Compound, Space group, System, expt., Theory, Atomic volume [Å^3/atom]
MgMnC2O6, R-3, -1% biaxial strain in the (10-10) plane, -, PET-OMat-S (machine-learned potential), 10.1
rhombohedral MoTa2VC3, R3m, -, -, PBEsol, 11.2
lucabindiite (KAs4O6Cl), -, -, volume = 17.68 Å³/atom (diffraction), PET-MAD-S 1.6 (machine-learned potential), 17.8
β-W-type Nb3In, -, -, volume = 18.64 Å³/atom (diffraction), PET-MAD-S 1.6 (machine-learned potential), 18.8
monoclinic Hg3S2Se, C2, -, -, LDA, 21.0
orthorhombic copper germanium sulfide, Imm2, -, -, PET-OMAD-S (machine-learned potential), 17.9
rhombohedral BaBi2Al2O7, R32, -0.75% (0001) biaxial strain, -, MACE-MPA-0 (machine-learned potential), 18.5
1T-palladium diselenide, P-3m1, -, PdSe2 (Pbca): volume = 21.20 Å³/atom (diffraction), LDA, 18.9
monoclinic Cs2SrPb2Se4, C2/m, -, -, r²SCAN, 37.1
InGaBP3, P3m1, +0.5% biaxial strain in the (0001) plane, -, PBEsol, 18.9
Na4BaP2, R-3m, -, -, r²SCAN, 25.3
Hg3Te2Cl2, I213, -, volume = 29.01 Å³/atom (diffraction), HSE06, 31.4